DFT results

## In2GaAlO6 (Cm), +3% (001) biaxial strain, out-of-plane dimension fixed
DFT-LDA results
remark: doubtful
hole mass (harmonic mean over directions): 1.892 m_e

## NaLiB2Br8 (Amm2)
DFT-LDA results
remark: doubtful: it includes the strain energy of another functional's geometry
formation energy: -1.06 eV per atom

## ordered Sc0.75In0.25N (C2/m), -1.5% (001) biaxial strain, out-of-plane dimension fixed
DFT (PBE) results
hole mass (harmonic mean over directions): 0.617 m_e
mean in-plane stress, positive in tension: -7.483 GPa

## CoNi2WO6 (R3), P = 8 GPa
LAK results
largest spin moment on one atom: 2.623 μB

## LuYOsAg (F-43m)
DFT (PBE) results
density of states within about 0.2 eV of the Fermi level: 0.549 states/eV per atom
mean Fermi velocity: 5.702 10⁵ m/s

## Ga2NI (P3m1)
rev-vdW-DF2 results
remark: doubtful: it includes the strain energy of another functional's geometry
formation energy: -0.07 eV per atom

## Y2ScTaO7 (Cmmm)
DFT (PBE) results
formation energy: -3.25 eV per atom

## CdMg4O5 (I-4m2), -2.4% biaxial strain in the (001) plane
DFT (PBEsol) results
mean electron effective mass: 0.35 electron masses

## ZnP2O6 (C2/c), +4.5% [001]/[010] shear strain
DFT (PBE) results
mean distance to the nearest neighbour: 1.584 Å
shortest distance from P to its first shell of neighbours: 1.492 Å
longest distance from P to its first shell of neighbours: 1.618 Å

## ZrTi3Se8 (C222)
GFN1-xTB (tight binding) results
remark: without LO-TO splitting
highest zone-center phonon frequency: 260 cm⁻¹

## PbTiO3 (Pm-3m), constrained to the PbHfO3 lattice
DFT-LDA results
remark: doubtful
mean electron effective mass: 0.71 electron masses

## TaAl3 (I4/mmm), constrained to the NiAl3 lattice
BLYP results
density of states within about 0.2 eV of the Fermi level: 0.142 states/eV per atom

## TaNb2AsO10 (Amm2)
optB88-vdW results
remark: doubtful
mean electron effective mass: 2.99 electron masses

## Hg4S2SeTe (P3m1), P3m1 chemical order, 30% hetero-pairs
MACE-MPA-0 (machine-learned potential) results
energy relative to the P3m1 order with 40% unlike pairs: 1.625 meV/atom

## GaAlBN3 (Cmcm)
DFT-LDA results
theoretical band gap: 2.38 eV

## NiCuSnBi (P3m1)
rSCAN results
density of states within about 0.2 eV of the Fermi level: 0.409 states/eV per atom

## fluorite-type CoSi2 (Fm-3m), -1.6% biaxial strain in the (001) plane
DFT (PBEsol) results
lowest optical phonon at the zone centre (negative if imaginary): 325.0 cm⁻¹

## RuIr (P-6m2)
PET-OMat-S (machine-learned potential) results
formation energy: -0.03 eV per atom

## Cs2TaCl6 (Fm-3m)
RPBE results
density of states within about 0.2 eV of the Fermi level: 1.066 states/eV per atom
shear modulus (Hill average): 4.02 GPa
Young's modulus (Hill average): 10.47 GPa
elastic constant C11: 12.93 GPa
elastic constant C12: 6.88 GPa
elastic constant C44: 4.85 GPa

## CdSn3O4, 2D sheet
DFT (PBEsol) results
remark: doubtful
electron affinity: 3.62 eV

## Sn2PbP2 (P-4m2)
SCAN results
remark: doubtful
density of states within about 0.2 eV of the Fermi level: 0.459 states/eV per atom

## Li3Sb (Fm-3m)
DFT-LDA results
bulk modulus: 38 GPa

## Cu2O (Pn-3m)
DFT (PBEsol) results
lowest optical phonon at the zone centre (negative if imaginary): 64.55 cm⁻¹

## γ-Ge3N4 (Fd-3m), -1% uniaxial strain along [110]
PBE+D3 results
theoretical smallest direct gap: 1.884 eV

## Mg6S3Se2Te (P3m1)
DFT (PBEsol) results
remark: doubtful: it includes the strain energy of another functional's geometry
formation energy: -1.23 eV per atom

## La3Y3TaNbSe14 (P1)
MACE-MPA-0 (machine-learned potential) results
remark: without LO-TO splitting
highest zone-center phonon frequency: 247 cm⁻¹

## TaGeC2 (P63mc)
PET-MAD-S 1.6 (machine-learned potential) results
bulk modulus: 183 GPa

## Mg2ZnO3 (P-3m1), -1% biaxial strain in the (11-20) plane
SCAN results
theoretical band gap: 3.87 eV

## Fe5Co3Pt2 (P4/mmm), -3% (001) biaxial strain, out-of-plane dimension fixed
DFT (PBEsol) results
theoretical band gap: 0.00 eV

## sudburyite (PdSb), P = 4 GPa
PET-OMAD-S (machine-learned potential) results
volume: 19.5 Å³ per atom
experimental value: PdSb (P63/mmc) at ambient pressure: volume = 20.10 Å³/atom (diffraction)

## Zr3TiSe8 (P-43m)
DFT (PBEsol) results
theoretical smallest direct gap: 0.274 eV

## BaZn2Ga2 (P4/nmm)
PW91 results
density of states within about 0.2 eV of the Fermi level: 0.477 states/eV per atom